Relaxed structures from a DFT study of S on O's site in MgAl2O4 (Fd-3m)

They can include metastable forms and reference structures, such as a clean host or a free molecule. Learned potentials proposed many of the starting structures, and made any amorphous part.

A periodic cell (Al24Mg12O47S, charge +1, net moment 1 μB), relaxed in HSE06 with forces of up to 0.17 eV/Å left:
84
Lattice="-8.0847 -4.0424 4.0424 -4.0424 4.0424 8.0847 -4.0424 8.0847 -4.0424" pbc="T T T"
Al -4.05 6.05 -1.997
Al -6.078 8.081 -1.984
O -5.961 6.166 -1.89
O -9.965 3.886 -0.158
O -4.127 6.175 -0.096
O -5.936 7.973 -0.081
Al -2.047 2.056 -0.017
Al -8.065 4.038 0.018
Al -6.026 6.071 0.011
O -3.914 1.894 0.123
O -6.146 4.177 0.123
O -7.967 5.958 0.161
Mg -11.626 4.568 0.492
Mg -7.052 1.024 1.022
Mg -7.076 9.085 1.013
S -10.256 5.916 1.839
O -3.914 0.097 1.925
O -10.232 1.922 1.888
O -2.121 1.909 1.923
O -7.89 4.145 1.932
O -6.095 5.968 1.935
Al -4.015 2.016 2.041
Al -6.007 4.031 2.021
O -8.214 -0.085 2.096
O -5.918 2.136 2.121
O -4.118 3.925 2.146
Al -7.912 6.045 2.081
O -8.231 7.955 2.128
O -12.269 3.898 2.161
Mg -9.124 3.079 2.997
Mg -5.061 -1.013 3.054
Mg -5.003 7.098 3.061
O -8.263 -1.869 3.863
O -10.027 -0.084 3.909
O -5.93 3.939 3.938
O -8.191 6.184 3.947
O -10.005 7.958 3.909
Al -8.111 0.032 4.015
Al -6.086 2.043 4
O -4.154 2.134 3.955
Al -8.092 8.119 4.029
O -6.198 0.156 4.117
O -8.002 1.948 4.118
Al -12.099 4.044 4.055
Al -4.024 4.033 4.057
O -6.198 8.208 4.122
O -7.988 10.061 4.135
O -10.187 4.17 4.213
O -11.954 5.97 4.156
Al -10.047 6.073 4.243
Mg -11.1 1.021 5.075
Mg -7.068 5.036 5.058
Mg -11.116 9.101 5.061
O -8.027 0.175 5.934
O -6.22 1.932 5.911
O -7.998 8.213 5.925
Al -6.118 0.11 6.04
Al -8.133 2.048 6.037
O -11.998 4.173 5.968
O -3.919 4.163 6.023
O -10.194 5.963 6.043
Al -14.11 8.076 6.044
Al -6.074 8.099 6.047
Al -10.104 4.034 6.121
Al -12.123 6.066 6.095
O -5.983 6.201 6.141
O -10.011 2.149 6.201
O -8.192 3.943 6.196
O -14.015 6.154 6.151
O -12.206 7.97 6.185
Mg -5.13 2.993 6.996
Mg -9.069 -1.014 7.064
Mg -9.054 7.1 7.122
O -8.177 2.137 7.971
O -9.981 3.924 8.009
O -12.223 6.172 7.99
Al -10.086 2.017 8.11
Al -8.072 4.036 8.105
Al -14.124 6.049 8.067
O -10.204 0.099 8.205
O -12.003 1.897 8.208
O -6.102 4.164 8.208
O -10.204 1.906 10.005
Al -12.141 2.057 10.078

A periodic cell (Al24Mg12O47S, charge +1, net moment 1 μB), relaxed in DD-RSH-CAM with forces of up to 0.11 eV/Å left:
84
Lattice="-8.0847 -4.0424 4.0424 -4.0424 4.0424 8.0847 -4.0424 8.0847 -4.0424" pbc="T T T"
Al -4.049 6.05 -2.001
Al -6.076 8.078 -1.987
O -5.953 6.166 -1.888
O -9.968 3.873 -0.17
O -4.132 6.18 -0.104
O -5.932 7.97 -0.09
Al -2.045 2.053 -0.015
Al -8.061 4.037 0.009
Al -6.025 6.063 0.001
O -3.91 1.89 0.126
O -6.143 4.168 0.126
O -7.931 5.952 0.139
Mg -11.608 4.575 0.506
Mg -7.056 1.02 1.019
Mg -7.073 9.083 1.009
S -10.236 5.923 1.831
O -3.91 0.103 1.919
O -10.23 1.915 1.887
O -2.124 1.905 1.918
O -7.885 4.139 1.917
O -6.105 5.961 1.93
Al -4.015 2.015 2.04
Al -6.009 4.026 2.017
Al -7.915 6.043 2.05
O -8.211 -0.092 2.111
O -5.917 2.129 2.132
O -4.126 3.919 2.149
O -8.24 7.959 2.137
O -12.276 3.889 2.154
Mg -9.11 3.069 2.999
Mg -5.052 -1.019 3.051
Mg -5.007 7.095 3.056
O -8.264 -1.876 3.863
O -10.016 -0.092 3.913
O -5.929 3.937 3.933
O -8.214 6.192 3.932
O -10.002 7.973 3.924
Al -8.108 0.023 4.027
Al -6.079 2.046 4.006
O -4.158 2.135 3.95
Al -8.085 8.11 4.035
O -7.985 1.937 4.127
Al -4.026 4.035 4.053
Al -12.109 4.052 4.051
O -6.199 8.208 4.13
O -7.982 10.056 4.142
O -6.194 0.131 4.158
O -10.197 4.202 4.18
O -11.967 5.974 4.188
Al -10.074 6.103 4.264
Mg -7.073 5.047 5.05
Mg -11.106 1.018 5.071
Mg -11.128 9.111 5.073
O -8.013 0.186 5.944
O -6.219 1.944 5.916
O -7.986 8.212 5.925
Al -8.136 2.055 6.04
O -11.989 4.167 5.961
O -3.918 4.167 6.015
O -10.199 5.96 6.045
Al -14.115 8.069 6.042
Al -6.113 0.144 6.075
Al -10.108 4.039 6.116
Al -12.136 6.06 6.095
O -5.98 6.204 6.145
O -10.007 2.157 6.192
O -8.202 3.945 6.191
O -14.017 6.148 6.156
O -12.216 7.963 6.186
Mg -5.122 3 7.004
Mg -9.066 -1.014 7.067
Mg -9.051 7.097 7.122
O -8.184 2.146 7.968
O -9.981 3.923 7.998
O -12.23 6.17 7.981
Al -10.09 2.02 8.107
Al -8.077 4.038 8.102
Al -14.128 6.046 8.064
O -10.211 0.106 8.207
O -12.001 1.895 8.211
O -6.113 4.167 8.208
O -10.209 1.903 9.999
Al -12.14 2.054 10.08
Al -14.154 4.058 10.095

A periodic cell (Al24Mg12O47S, charge +3, atomic moments summing to 0.7 μB), relaxed in r2SCAN with forces of up to 0.11 eV/Å left:
84
Lattice="-8.0847 -4.0424 4.0424 -4.0424 4.0424 8.0847 -4.0424 8.0847 -4.0424" pbc="T T T"
Al -4.01 5.903 -2.019
O -5.844 6.276 -1.942
O -4.075 6.261 -0.189
O -5.851 8.026 -0.162
O -9.954 3.903 -0.134
Al -2.044 2.071 0
Al -8.061 4.07 0.01
Al -5.986 6.095 -0.019
O -3.905 1.863 0.136
O -6.121 4.21 0.111
Mg -11.792 4.401 0.139
O -7.911 6.004 0.136
Mg -7.06 1.015 1.027
Mg -7.054 9.095 0.998
O -3.972 0.091 1.925
O -10.239 1.901 1.896
O -2.141 1.909 1.947
O -7.937 4.205 1.921
S -10.6 5.559 1.945
O -6.04 6.001 1.899
Al -4.044 2.043 2.044
Al -5.995 4.046 2.018
Al -7.833 6.071 2.02
O -8.22 -0.091 2.097
Al -2.174 0.045 2.055
O -5.944 2.152 2.116
O -4.122 3.934 2.137
O -8.29 7.905 2.072
O -11.745 4.423 2.177
Mg -9.108 3.05 3.022
Mg -5.099 -1.04 3.072
Mg -4.994 7.094 3.112
O -8.255 -1.862 3.883
O -10.047 -0.087 3.912
O -5.948 3.947 3.929
O -8.233 6.16 3.857
O -10.01 7.951 3.864
Al -8.122 0.008 4.023
Al -6.103 2.042 3.987
O -4.174 2.127 3.961
Al -8.1 8.059 4.007
O -8.011 1.911 4.135
Al -4.038 4.03 4.064
O -6.239 8.206 4.113
O -6.208 0.106 4.165
Al -12.064 4.089 4.184
Al -10.091 6.062 4.241
O -7.989 10.141 4.171
O -10.168 4.149 4.269
O -11.992 5.987 4.265
Mg -7.096 5.043 5.043
Mg -11.109 1.044 5.068
Mg -11.084 9.115 5.072
O -6.257 1.939 5.884
O -8.021 8.142 5.898
O -7.99 0.096 5.958
Al -6.12 0.169 6.034
Al -8.148 2.038 6.049
O -11.994 4.166 6.028
Al -14.09 8.078 6.045
Al -6.059 8.068 6.048
Al -10.091 4.034 6.15
O -3.935 4.151 6.104
O -10.179 5.965 6.057
Al -12.107 6.084 6.142
O -5.989 6.186 6.145
O -10.002 2.126 6.218
O -8.175 3.937 6.217
O -14.018 6.159 6.181
O -12.189 8 6.2
Mg -5.209 2.951 6.978
Mg -9.093 -1.024 7.117
Mg -9.058 7.06 7.154
O -8.159 2.133 7.984
O -9.993 3.911 8.021
O -12.216 6.192 8.015
Al -10.097 1.999 8.122
Al -8.123 4.029 8.106
Al -14.107 6.055 8.076
O -10.225 0.086 8.229
O -12.015 1.871 8.229
O -5.977 4.18 8.276
O -10.217 1.897 10.01
Al -12.141 2.066 10.077

A periodic cell (Al24Mg12O47S, charge +1, atomic moments summing to 0.7 μB), relaxed in r2SCAN:
84
Lattice="-8.0847 -4.0424 4.0424 -4.0424 4.0424 8.0847 -4.0424 8.0847 -4.0424" pbc="T T T"
Al -4.047 6.049 -1.999
Al -6.08 8.081 -1.984
O -5.956 6.167 -1.89
O -9.96 3.883 -0.162
O -4.126 6.175 -0.097
O -5.938 7.974 -0.082
Al -2.047 2.054 -0.015
Al -8.06 4.036 0.012
Al -6.024 6.066 0.009
O -3.917 1.894 0.124
O -6.14 4.168 0.121
O -7.946 5.956 0.139
Mg -11.608 4.576 0.501
Mg -7.053 1.021 1.022
Mg -7.076 9.083 1.013
O -3.918 0.097 1.927
O -10.227 1.92 1.89
O -2.121 1.908 1.921
O -7.889 4.136 1.925
S -10.247 5.915 1.851
O -6.101 5.965 1.933
Al -4.017 2.014 2.042
Al -6.008 4.03 2.02
O -8.211 -0.087 2.102
O -5.92 2.129 2.126
O -4.12 3.923 2.146
Al -7.928 6.043 2.062
O -8.236 7.959 2.129
O -12.267 3.9 2.161
Mg -9.117 3.074 2.995
Mg -5.059 -1.019 3.056
Mg -5.008 7.094 3.059
O -8.259 -1.87 3.869
O -10.026 -0.087 3.913
O -5.931 3.942 3.94
O -8.198 6.188 3.941
O -10.003 7.977 3.922
Al -8.113 0.027 4.023
Al -6.082 2.045 4.006
O -4.154 2.131 3.957
Al -8.087 8.113 4.033
O -6.197 0.137 4.137
O -7.996 1.946 4.12
Al -12.107 4.049 4.055
Al -4.024 4.035 4.056
O -6.195 8.205 4.124
O -7.984 10.064 4.137
O -10.192 4.181 4.191
O -11.974 5.972 4.174
Al -10.065 6.093 4.233
Mg -11.104 1.019 5.075
Mg -7.072 5.043 5.051
Mg -11.12 9.108 5.068
O -8.027 0.179 5.94
O -6.22 1.939 5.913
O -7.991 8.209 5.928
Al -8.134 2.052 6.038
O -11.996 4.166 5.967
O -3.919 4.163 6.022
O -10.194 5.964 6.038
Al -14.11 8.072 6.04
Al -6.071 8.099 6.05
Al -6.119 0.117 6.063
Al -10.105 4.042 6.117
Al -12.125 6.063 6.095
O -5.983 6.198 6.141
O -10.012 2.154 6.192
O -8.193 3.948 6.19
O -14.018 6.148 6.151
O -12.207 7.968 6.18
Mg -5.126 2.995 7
Mg -9.068 -1.015 7.064
Mg -9.052 7.096 7.117
O -8.177 2.139 7.971
O -9.983 3.927 8.005
O -12.221 6.166 7.986
Al -10.088 2.02 8.106
Al -8.074 4.037 8.104
Al -14.123 6.047 8.065
O -10.204 0.101 8.201
O -12.004 1.898 8.206
O -6.106 4.163 8.207
O -10.206 1.906 10.003
Al -12.139 2.056 10.079
